Simulation summary

tetragonal YbCo2Ga2 (space group #139) / LDA / volume: 15.0 Å³ per atom
orthorhombic Ga2HfO5 (space group #63) / SevenNet-l3i5 (machine-learned potential) / volume: 12.4 Å³ per atom
cubic TiNi4Au (space group #216), at a pressure of 10 GPa / CHGNet 0.3.0 (machine-learned potential) / volume: 11.9 Å³ per atom
Sr2SnBr8 (space group C2/m) / PBEsol / volume: 32.8 Å³ per atom
tetragonal TaTi2Mo13 (space group #123) / r2SCAN / volume: 15.7 Å³ per atom
monoclinic Cd2TaN3 (space group #12) / PET-OMAD-S (machine-learned potential) / volume: 12.3 Å³ per atom
rhombohedral ordered Ni3Si0.5Ge0.5 (space group #166), uniaxial [0001] strain of +0.5% / PBEsol / volume: 10.7 Å³ per atom
rhombohedral CdSe (space group #160) / r2SCAN / volume: 28.9 Å³ per atom; vs experimental value: CdSe (P63mc): volume 28.05 Å³/atom (diffraction)
monoclinic HfTi2PdNi3P4 (space group #6), at a pressure of 8 GPa / HSE06 / volume: 13.5 Å³ per atom
orthorhombic TiTaIrNi5 (space group #25) / PET-OMat-S (machine-learned potential) / volume: 12.6 Å³ per atom
Pt2Si (space group I4/mmm), -1% uniaxial strain along [110] / HSE06 / volume: 15.2 Å³ per atom; vs experimental value: unstrained Pt2Si (I4/mmm): volume 15.49 Å³/atom (diffraction)
orthorhombic Rh2CuNiAl2 (space group #65) / PBEsol / volume: 15.1 Å³ per atom
tetragonal Ni4Pt4Cu (space group #139), biaxial ε∥ = +3%, (110) plane / PBEsol / volume: 13.0 Å³ per atom
A15 Cr3Ir, at a pressure of 15 GPa / PBEsol / volume: 11.6 Å³ per atom; vs experimental value: Cr3Ir (Pm-3n) at ambient pressure: volume 12.71 Å³/atom (diffraction)
monoclinic BiSb3As4Se4 (space group #8) / PET-MAD-S 1.6+D3(BJ) (machine-learned potential) / volume: 26.4 Å³ per atom
Zn4SiGe3O12 (space group Cm) / PET-OMAD-S (machine-learned potential) / volume: 13.1 Å³ per atom
CaZrO3 (space group P4/mbm) / rigid-ion Morse (force field) / volume: 13.4 Å³ per atom; vs experimental value: CaZrO3 (Pm-3m): volume 12.99 Å³/atom (diffraction)
trigonal W5TiN6 (space group #156) / HSE06 / volume: 11.6 Å³ per atom
monoclinic VPtSe3Te (space group #8), biaxial ε∥ = +2%, (100) plane / rev-vdW-DF2 / volume: 22.1 Å³ per atom
trigonal Ga6As5Sb (space group #156) / MACE-MPA-0+D3(BJ) (machine-learned potential) / volume: 23.7 Å³ per atom
ZrAgZn (space group P-62m) / HSE06 / volume: 18.5 Å³ per atom
MoZn7 (space group Fm-3m) / PBEsol / volume: 14.1 Å³ per atom
tetragonal Ni6CuAgAl4 (space group #139) / BEEF-vdW / volume: 12.5 Å³ per atom
orthorhombic YSc2BN4 (space group #47) / PET-OMat-S (machine-learned potential) / volume: 11.1 Å³ per atom